Formula  Space group  System  Method  Atomic volume [Å³ per atom]  observed
orthorhombic calcium zirconate  -  +2.4% biaxial strain parallel to (010)  rigid-ion Morse (force field)  13.4  unstrained CaZrO3 (Pnma): volume 12.87 Å³/atom (diffraction)
Cd$_{3}$HgSTe$_{3}$  R3m  -  MACE-MPA-0 (machine-learned potential)  27.1  -